ZnSn2BeTe4 [C2/m] / PET-MAD-S 1.6 (machine-learned potential) / ΔH_f -0.15 eV/atom
Zn6MoZr [P4/mmm] / GGA-PBEsol / lowest zone-center optical phonon frequency (negative if imaginary) -25.18 cm-1
WNi [Pmma] / RPA@r2SCAN (remark: doubtful: it includes the strain energy of another functional's geometry) / ΔH_f 0.10 eV/atom
W4S3Se5 [P3m1] / r2SCAN meta-GGA / calculated bandgap 0.63 eV
TiHf2Se3S3 [P1] / PET-OMAD-S+D3(BJ) (machine-learned potential) / lowest zone-center optical phonon frequency (negative if imaginary) 66.34 cm-1
Pt2SnTiSe8 [P2/m] / DFT-LDA / calculated bandgap 0.00 eV
SrMgAg2Zn2 [P-3m1] / PET-OMAD-S (machine-learned potential) / B_0 52 GPa
AlSc3N [P63/mmc] / rev-vdW-DF2 / near-Fermi-level density of states (DOS, window half-width ≈ 0.2 eV) 0.874 states/eV per atom
AgSbSe [Pmn21] / DFT-LDA / cell volume per atom 23.9 Å³/atom
MoV2TiO6 [R3] / r2SCAN meta-GGA (remark: doubtful) / lowest zone-center optical phonon frequency (negative if imaginary) 189.5 cm-1
WV2Si6 [C222] / HSE06 hybrid DFT / near-Fermi-level density of states (DOS, window half-width ≈ 0.2 eV) 0.252 states/eV per atom
AlNb2Sc [P4/mmm] / RPA@r2SCAN / ΔH_f -0.15 eV/atom
CaCsP [P4/nmm], biaxial ε_∥ = -0.5%, (001) plane / r2SCAN meta-GGA / ε_⊥ (normal to the (001) plane) 0.430 %
Ca2H3Cl [P-3m1] / GGA-PBEsol (remark: doubtful: it relaxed to a cell whose proportions differ from the given one's by over 8%) / ε_s 13.5
V2Sr2BaO8 [R3m] / GGA-PBEsol / cell volume per atom 14.5 Å³/atom
InCaO6I [P312] / GAM (remark: without LO-TO splitting) / maximum zone-center phonon frequency (no LO-TO splitting) 679 cm-1
TaFeSrBaO6 [F-43m] / PBEsol+DMFT (remark: not the ground state) / long-time d-shell moment in the paramagnet (maximum over sites) 4.697 μB / instantaneous d-shell moment (maximum over sites) 4.725 μB
Cu3Au-type MgPt3 / EAM (force field) / cell volume per atom 15.6 Å³/atom [measured: MgPt3 (P4/mmm): volume = 14.00 Å³/atom (diffraction)]
B5Bi2As2Sb [R3m], biaxial ε_∥ = -1%, (0001) plane / B1WC / calculated lowest direct bandgap 1.417 eV
Ba3Sc4O9 [R-3m] / DFT-LDA / hole effective mass (harmonic mean over directions) 1.216 m_e
ordered Li2SnSe1.5S0.5Te [P1] / GGA-PBEsol / B_0 26 GPa
AlKS2 [I-42d] / PET-OMAD-S+D3(BJ) (machine-learned potential) / ΔH_f -1.37 eV/atom
Ta2WAl [Fm-3m] / GGA-PBEsol / ΔH_f 0.00 eV/atom
ordered CdS0.2Se0.8 [R3m] / BLYP+U / hole effective mass (harmonic mean over directions) 0.129 m_e
CuPdYMg [F-43m] / PET-OMAD-S (machine-learned potential) / ΔH_f -0.48 eV/atom
Fe3VO6 [R3] / PET-OMat-S (machine-learned potential) (remark: not the ground state) / shear modulus (VRH average) 59.38 GPa / Hill-averaged Young's modulus 160.4 GPa / mixing energy relative to Fe2O3 and V2O3 in the R-3c structure 0.468 meV/atom / Poisson's ratio from the Hill-averaged bulk and shear moduli 0.351 / polycrystalline longitudinal sound velocity 7.252 km/s / polycrystalline transverse sound velocity 3.477 km/s
BiSc2S4 [C2/m] / r2SCAN meta-GGA / mean distance between the bismuth site and the 6 closest atoms 3.025 angstrom
RuSn4P4 [P1] / DFT-LDA (remark: doubtful: it includes the strain energy of another functional's geometry) / ΔH_f -0.18 eV/atom
AgRu2Ta [I-4m2] / r2SCAN meta-GGA / ρ_calc 13.42 g/cm3 / mean distance to the closest neighbouring atom 2.728 angstrom / lattice parameter a 3.858 angstrom / unit cell dimension c 8.160 angstrom / mean distance between the silver site and the 12 closest atoms 2.781 angstrom
HfAg2Cs2Se2S2 [C2] / GGA-PBEsol / calculated bandgap 1.96 eV
GdScO3 [Pnma], -2% uniaxial strain along [001] / r2SCAN meta-GGA / cell volume per atom 12.4 Å³/atom [measured: unstrained GdScO3 (Pnma): volume = 12.47 Å³/atom (diffraction)]
ordered In0.4Al0.6As [I-4m2], at 3 GPa / GGA-PBEsol / lowest zone-center optical phonon frequency (negative if imaginary) 44.40 cm-1